formula	symmetry	system	functional	remark	result	observed
Ge1 Si1	Pmm2, No. 25	+2.4% biaxial strain in the (001) plane, other dimensions held	vdW-DF	-	strain energy per atom 12.14 meV/atom; average of the two in-plane principal stresses (tension taken as positive) 3.302 GPa	-
C1 O4 Si1	P3̄m1, No. 164	-	HSE06	-	calculated smallest valence-to-conduction band gap at the same k-point 3.802 eV	-
CuAu-ordered Ga₂PAs	-	-	PBE	-	calculated smallest valence-to-conduction band gap at the same k-point 0.700 eV	GaP0.5As0.5 (alloy, F-43m): smallest direct gap 2.04 eV (polycrystal, 1e+17 carriers per cm³, 300 K, electroreflectance)
Al3 Zn2	C2/m, No. 12	+2% biaxial strain in the (100) plane	PBEsol+D3	-	density of states within about 0.2 eV of the Fermi energy 0.356 states/eV per atom	-
cubic CaRuO3	Pm-3m	-	MACE-MPA-0 (machine-learned potential)	-	mean atomic volume 12.2 Å^3/atom	CaRuO3 (Pnma): volume 11.29 Å³/atom (diffraction)
Hf1 O4 Zr1	P2₁/m, No. 11	-1.5% biaxial strain in the (010) plane, other dimensions held	WC	doubtful: the differences between the cells may be largely numerical noise or rounding	conduction-band effective mass 0.82 mₑ	-
Ba3MnTaO7	Aea2	-	PBE+U	-	cell length a 5.741 angstrom; length of lattice vector b 5.741 angstrom; cell length c 22.36 angstrom	-
La1 O6 Rb1 Ti2	P4/mmm, No. 123	-	PBE	doubtful	conduction-band effective mass 0.65 mₑ	-